Calculated properties

Formula & Space group & System & Method & Result & experimental value \\
\hline
GeBi$_{4}$Te$_{7}$ & P$\bar{3}$m1, trigonal & ε_[11$\bar{2}$0] = -1.6%, uniaxial & HSE06 & calculated smallest direct gap 0.958 eV & unstrained GeBi4Te7 (P-3m1): band gap 0.21 eV (electrical resistivity) \\
tetragonal PbTiO$_{3}$ & - & - & GW (G0W0@HSE06) & calculated smallest direct gap 4.218 eV & - \\
RbKO & P4$_{2}$/mmc, tetragonal & - & B3LYP & calculated smallest direct gap 3.214 eV & - \\
SbGa2Al3As6 & P3m1 & - & HISS & calculated smallest direct gap 0.830 eV & - \\
KNa2P & Pmmn & - & HSE06 & calculated smallest direct gap 0.864 eV & - \\
Al3InS6 & R3 & - & DD-PBE0 & calculated smallest direct gap 3.291 eV & - \\
LiMgN & F$\bar{4}$3m, cubic & - & GW (G0W0@PBE) & calculated smallest direct gap 3.735 eV & LiMgN (alloy, Fm-3m): band gap 3.3 eV \\
PbHgSe$_{2}$ & R3m, rhombohedral & - & LDA & calculated smallest direct gap 0.848 eV & - \\
LaInF6 & Fm-3m & - & LDA & calculated smallest direct gap 5.958 eV & - \\
AlP & P4$_{2}$/mnm, tetragonal & (100)-plane biaxial strain: -3% & RS-DDH & calculated smallest direct gap 2.984 eV & unstrained AlP (cubic, F-43m): smallest direct gap 3.6 eV (4.2 K, at Γ point) \\
LaAlO3 & R-3 & - & optPBE-vdW & calculated smallest direct gap 4.155 eV & LaAlO3 (R-3c): band gap 5.6 eV (single crystal, optical measurement) \\
AlB$_{2}$N$_{3}$ & P$\bar{4}$m2, tetragonal & at 4.5 GPa & r²SCAN & calculated smallest direct gap 3.928 eV & - \\
Cd$_{2}$STe & Pmn2$_{1}$, orthorhombic & at 1.5 GPa & r²SCAN & calculated smallest direct gap 0.902 eV & - \\
BaYNO & P4/mmm & - & BLYP & calculated smallest direct gap 0.264 eV & - \\
MgSb$_{2}$C$_{2}$ & P$\bar{3}$m1, trigonal & - & r²SCAN & calculated smallest direct gap 2.084 eV & - \\
SrCa$_{3}$O$_{4}$ & Pm$\bar{3}$m, cubic & (001)-plane biaxial strain: +1% & vdW-DF-C09 & calculated smallest direct gap 3.194 eV & - \\
Sr$_{2}$LuPO$_{6}$ & Fm$\bar{3}$m, cubic & R$\bar{3}$ starting geometry & HSE06 & calculated smallest direct gap 6.669 eV; structural energy difference relative to the Fm$\bar{3}$m form 0.00 meV atom⁻¹ & - \\
YScIn2N4 & I-4m2 & +1.5% biaxial strain in the (001) plane & B1WC & calculated smallest direct gap 2.346 eV & - \\
SrSc$_{2}$TiO$_{6}$ & P$\bar{3}$m1, trigonal & in the SrSc$_{2}$HfO$_{6}$ lattice & r²SCAN & calculated smallest direct gap 2.256 eV & - \\
MgHg4S4Se & R3m & -1.6% biaxial strain in the (0001) plane & r²SCAN & calculated smallest direct gap 0.211 eV & - \\
Pb3CdSe4 & C2/m & - & HSE12 & calculated smallest direct gap 1.497 eV & - \\
alpha-B & R$\bar{3}$m, rhombohedral & at 5 GPa & r²SCAN & calculated smallest direct gap 1.910 eV & B (amorphous): smallest direct gap 2.08 eV (298 K, onset of direct absorption, tentative assignment, 0.37 um film, optical absorption) \\
AlBP$_{2}$ & Pmn2$_{1}$, orthorhombic & ε_[100] = +1.5%, uniaxial & LC-ωPBE & calculated smallest direct gap 5.994 eV & - \\
AuAlS2 & P2/c & +2.25% uniaxial strain along [001] & HSE06 & calculated smallest direct gap 2.403 eV; strain energy 3.377 meV atom⁻¹; uniaxial stress σ (positive in tension) 2.511 GPa & - \\
CdCN$_{2}$ & R$\bar{3}$m, rhombohedral & (0001)-plane biaxial strain: +0.5% & HSE06 & calculated smallest direct gap 3.668 eV & - \\
CdZn$_{3}$S$_{3}$Te & Cm, monoclinic & - & HSE06 & calculated smallest direct gap 1.219 eV & - \\
PdHgS$_{2}$ & P3m1, trigonal & in the PtHgS$_{2}$ lattice & GW (G0W0@HSE06) & calculated smallest direct gap 1.392 eV & - \\
RbNaMg2Sb2 & P4mm & - & HSE06 & calculated smallest direct gap 1.530 eV & - \\
AuBr & C2/m, monoclinic & in the AuI lattice & WC & calculated smallest direct gap 1.063 eV & - \\
BeZn4Te5 & I-4m2 & - & PBEsol & calculated smallest direct gap 1.569 eV & - \\
CaMg$_{2}$CdO$_{4}$ & Cmmm, orthorhombic & (001)-plane biaxial strain: -1.5% & LDA & calculated smallest direct gap 2.914 eV & - \\
Lu$_{4}$S$_{3}$O$_{4}$ & Amm2, orthorhombic & - & HSE06 & calculated smallest direct gap 2.894 eV; hole effective mass m$_{h}$* harmonically averaged over directions 0.717 m_e & - \\